BaMnSb2 (barium manganese antimonide) in I4/mmm by SCAN (remark: not the ground state) => net magnetization 1.2 μB/atom
Ba2PdO3 in Immm, +3% biaxial strain in the (001) plane, other dimensions held by r2SCAN => calculated minimum direct energy gap 0.511 eV
ZrNiH2 (zirconium nickel hydride) in Cmmm by PET-OMat-S (machine-learned potential) => lowest zone-center optical phonon frequency (negative if imaginary) -550.0 cm^-1
Cd3HgSe4 in P3m1 by PBEsol => length of lattice vector a 4.319 Å, c-axis length 14.09 Å, D_calc 6.228 g/cm3, mean nearest-neighbour distance 2.642 Å
ThTc2Si2 in I4/mmm, +0.8% biaxial strain in the (001) plane by r2SCAN (remark: doubtful: the k-mesh, or the interpolation on it, may be too coarse) => minimum distance from Si to its nearest neighbors 2.423 Å, distance from Si to its farthest first-shell neighbor 2.598 Å
β-NiZn in Pm-3m, -3.6% uniaxial strain parallel to [001] by r2SCAN => density of electronic states g(E) within roughly 0.2 eV on either side of the Fermi level 0.467 states/eV per atom, average vF 5.607 10⁵ m/s, uniaxial stress (tension positive) -0.288 GPa
YbMn2Sb2 (ytterbium manganese antimonide) in P-3m1, (0001) in-plane biaxial strain of -3% by PBEsol (remark: 4f moments left out) => largest on-site spin moment 3.510 μB, E_strain 10.27 meV atom⁻¹, mean in-plane stress σ∥ (positive = tensile) -2.135 GPa; vs measured: unstrained YbMn2Sb2 (P-3m1): ordered moment 3.6 μB (for Mn, give or take 0.1, by neutron diffraction)
CoAg2Al3 in P3m1 by MACE-MPA-0 (machine-learned potential) => lowest zone-center optical phonon frequency (negative if imaginary) 45.16 cm^-1
GaB4P5 in Cm, (001) in-plane biaxial strain of +2.4% by PBEsol => electron effective mass 0.31 m0
Ga2AlP2As in P3m1 by PBE (remark: without LO-TO splitting) => ω_max(Γ) 423 cm^-1
MgCoTi2O6 (magnesium cobalt titanium oxide) in R3 by rigid-ion Morse (force field) (remark: without LO-TO splitting) => ω_max(Γ) 793 cm^-1
ordered In0.5Al0.5N in R3m by TPSS => cell volume per atom 13 Å³/atom
ordered MoSe0.5Te1.5, nanosheet by PET-MAD-S 1.6 (machine-learned potential) => E_form -0.4 eV atom⁻¹
ZrSn2PtSe8 (zirconium tin platinum selenide) in C2/m by WC (remark: doubtful: it includes the strain energy of another functional's geometry) => E_form -0.5 eV atom⁻¹
KLiTe2 in P63/mmc, at 3 GPa by HSE06 => calculated bandgap 0.4 eV
ZrGeTe in P4/nmm by PBE+D3(BJ) => calculated bandgap 0.0 eV; vs measured: band gap 0 eV (tetragonal ZrSiS-type (PbFCl-type), metallic, no gap)
MgZnSiGeO6 in R3, -3% biaxial strain in the (0001) plane by HSE06 => calculated minimum direct energy gap 5.724 eV
2H-Ge by PBE => c44 35.87 GPa, Poisson's ratio (Voigt–Reuss–Hill average) 0.206, empirical Vickers hardness estimate 6.590 GPa, longitudinal sound velocity vl (polycrystalline) 4.847 km s⁻¹, polycrystalline transverse sound velocity 2.950 km s⁻¹, θD from elastic constants 336.1 K; vs measured: Ge (Fd-3m): microindentation hardness 7.644 GPa, longitudinal speed of sound 5400 m/s (low frequency), Debye temperature 374 K; Ge (cubic, Fd-3m): transverse speed of sound 3.2 km/s; Ge (diamond cubic, Fd-3m): Poisson's ratio 0.278 (125 to 375 K)
ordered W0.5Mo0.5O3, nanosheet by LDA (remark: doubtful) => VBM depth below vacuum 8.2 eV
intermetallic Fe2Ni3Zn in P4/mmm by MS2 => net magnetization 1.2 μB/atom
ordered ZnSe0.5Te0.5 in P3m1, +1% uniaxial strain parallel to [0001] by LDA (remark: without LO-TO splitting) => ω_max(Γ) 218 cm^-1
MgLaNi2S6 (magnesium lanthanum nickel sulfide) in Fm-3m by r2SCAN => cell volume per atom 18 Å³/atom
YScAlN3 in Imm2, +1.2% uniaxial strain along [001] by LDA => hole effective mass mh* harmonically averaged over directions 0.391 m0, E_strain 1.863 meV atom⁻¹, uniaxial stress (tension positive) 4.498 GPa
Pb4MoWCr2O12 in I4/mmm by rSCAN (remark: not the ground state; doubtful) => cell volume per atom 12 Å³/atom
Ag5NCl2 in R-3m by PBE => cell volume per atom 20 Å³/atom
LuScO3 (lutetium scandium oxide) in R3m, +3% uniaxial strain parallel to [0001] by PBEsol => lowest zone-center optical phonon frequency (negative if imaginary) 115.0 cm^-1
ZrSnSe4, sheet, on the lattice of ZrSnS4 by HSE06 (remark: doubtful: this k-mesh is coarse for a metal) => WF 5.8 eV
Co4HfZrGe4 in Cmmm by r2SCAN => density of electronic states g(E) within roughly 0.2 eV on either side of the Fermi level 0.547 states/eV per atom
ordered Hf0.75Zr0.25O2 in Pmm2, (100) in-plane biaxial strain of +0.75% by PET-OMAD-S+D3(BJ) (machine-learned potential) => cell volume per atom 11 Å³/atom
CdHgZn2S4 (cadmium mercury zinc sulfide) in P3m1 by optB88-vdW+U => electron effective mass 0.11 m0
rutile NbO2 by LDA => length of lattice vector a 4.888 Å, c-axis length 2.874 Å, D_calc 6.042 g/cm3, mean nearest-neighbour distance 2.000 Å; vs measured: a = 4.846, c = 3.031 Å (rutile, high-temperature form), density 5.9 g/cm³ (rutile type)
Pt3NiSi4 (platinum nickel silicide) in Pm by PBEsol => minimum distance from Ni to its nearest neighbors 2.341 Å, distance from Ni to its farthest first-shell neighbor 2.832 Å